How well do first-principles methods describe RbNa2Ge17 (Fd-3m)?

Volume. Calculations give 23.44 Å³/atom with DFT-r2SCAN. In the lab it is 23.21 Å³/atom (diffraction).